compound, symmetry, system, method, remark, result, experiment
BaNaSi4, P2/m, -, PET-OMAD-S (machine-learned potential), without LO-TO splitting, highest optical phonon frequency at Γ 455 1/cm, -
NbSeTe, "P3m1, trigonal", +0.75% biaxial strain in the (0001) plane, PBE+D3(BJ), -, E_strained − E_unstrained 1.048 meV per atom; mean in-plane normal stress in the tension-positive convention 1.236 GPa, -
Hf3SnO8, Pmm2, -, SevenNet-0 (machine-learned potential), -, enthalpy of formation -3.03 eV per atom, -
ZrC, Fm-3m, on the lattice of TaC, r²SCAN, without LO-TO splitting, highest optical phonon frequency at Γ 549 1/cm, -
CoVO4, "Cmmm, orthorhombic", -, GGA-PBE, -, "near-Fermi-level density of states (DOS, window half-width ≈ 0.4 eV) 0.508 states/eV per atom", -
ZnGeAs2, "R3m, rhombohedral", -, GGA-PBE, -, "near-Fermi-level density of states (DOS, window half-width ≈ 0.2 eV) 0.170 states/eV per atom; mean Fermi speed 4.474 10⁵ m/s; energy relative to the I-42d phase 57.34 meV per atom", -
Cd3MgZn2O6, "P31m, trigonal", +1% uniaxial strain along [11-20], r²SCAN, -, unit cell dimension c 5.611 Å; density ρ 5.824 g/cm³; mean NN distance 2.019 Å; minimum first-shell distance around O 1.940 Å; first-shell O bond distance (max.) 2.201 Å; mean transverse strain ε_trans -0.358 %, -
Ni, "I4/mmm, tetragonal", at 4 GPa, LDA, doubtful, "near-Fermi-level density of states (DOS, window half-width ≈ 0.2 eV) 1.408 states/eV per atom; spin polarisation near the Fermi level -60.14 %", -
PbHgF3, "R3c, rhombohedral", -, GGA-PBEsol, -, cell volume per atom 17.2 Å³ per atom, -
orthorhombic GeS, -, -, GW (G0W0@PBEsol), -, calculated band gap 1.66 eV, "band gap 1.69 eV (orthorhombic layered, 80 K, optical absorption)"
Co5Pd, R32, "-3% uniaxial strain along [1-100], other dimensions held", GGA-PBEsol, doubtful, E_strained − E_unstrained 12.84 meV per atom, -
ordered MoS1.5Se0.5, -, nanosheet, GGA-PBEsol, doubtful, EA 4.44 eV, -